Compound, Symmetry, System, Theory, Remark, Computed electronic band gap [eV], measured
ordered Mg0.75Zn0.25O, #221, -, HSE12, -, 4.72, -
FeBe3, #123, "+1.6% [110] uniaxial strain, lateral dimensions fixed", r²SCAN, not the ground state, 0.00, -
Ca2AuSb, #225, -, HSE, -, 0.36, -
MoSi2-type Au2Al, -, uniaxial strain ∥ [110]: +1.6%, LDA, -, 0.00, "unstrained Au2Al (phase not stated): band gap = 0 eV (metallic, no gap)"
Rb2P2SO5, #44, keeping the Cs2P2SO5 lattice, mTASK, -, 6.15, -
wurtzite magnesia, #186, -, HSE, -, 5.17, "MgO (NaCl type, Fm-3m): band gap = 8.0 eV"
Sn4Ge7Si, #156, "(0001) biaxial strain, ε = -3%", GAM, -, 0.00, -
Ge2SeTe, R3m, -1.5% uniaxial strain along [1-100], rVV10, -, 0.28, -
CuAlSnS4, #82, -, HISS, -, 3.13, -
6H-carborundum, -, "(0001) biaxial strain, ε = +0.8%", evGW0@PBEsol, -, 2.88, "unstrained SiC (6H, P63mc): band gap = 3.03 eV (0 K, indirect)"
tetragonal PbTiO3, P4mm, +3% biaxial strain in the (110) plane, LDA, -, 1.50, -
CaHg2ZnS4, P3m1, -, vdW-DF-cx, -, 0.33, -
Cd2Hg2ZnS5, #119, "(001) biaxial strain, ε = -1%", HSE, -, 1.47, -
Mg3Sr, #225, -, HISS, -, 0.00, -
MgAl2HfO6, #146, -, MVS, -, 6.16, -
Co3Si, #221, "(111) biaxial strain, ε = +1.5%", HSE, -, 0.00, "unstrained Co3Si (phase not stated): band gap = 0 eV (metallic, no gap)"
m-hafnium dioxide, -, -, HSE, -, 5.69, band gap = 5.9 eV
Mg3Au2Cu, #65, keeping the Mg3Ir2Cu lattice, LDA, -, 0.00, -
Be2HgZn3Te6, P3m1, -, HSE, -, 1.53, -
wurtzite CdTe, P63mc, +3% shear strain between [11-20] and [1-100], TASK, -, 1.89, "CdTe (P63mc): band gap = 1.47 eV (film, UV-Vis absorption)"
GaAl2N3, #186, -, TASK, -, 4.65, "GaAl2N3 (alloy, P63mc): band gap = 4.87 eV (film, optical transmittance and reflectance)"
ordered MgSe0.5Te0.5, #166, at a pressure of 1 GPa, GGA-PBEsol, -, 0.46, -
AgCuZnSiSe4, #82, -, HSE, -, 1.47, -
RbO2Cl, #63, "(001) biaxial strain, ε = -0.5%", N12-SX, -, 4.38, -
AlBN2, #160, +2.25% [1-100]/[0001] shear strain, rSCAN, -, 3.46, -
Ag2CdGeS4, #82, -, HSEsol, -, 1.83, Ag2CdGeS4 (Pna21): band gap = 2.32 eV (UV/vis/NIR diffuse reflectance)
Ba4N2HBr, #166, "(0001) biaxial strain, ε = +0.75%", r²SCAN, -, 1.35, -
Ti2Ta3WC3, #156, -, LDA, -, 0.00, -
Tl2Ga2STe3, P3m1, -, PBEsol+D3(BJ), -, 0.00, -
NbPt2S2Se4, #156, -, vdW-DF-cx, -, 0.00, -
SrCaY2Au4Zn4, C2/m, -, optB88-vdW, -, 0.00, -
ordered Ba0.75Ca0.25, #123, -, TPSS, -, 0.00, -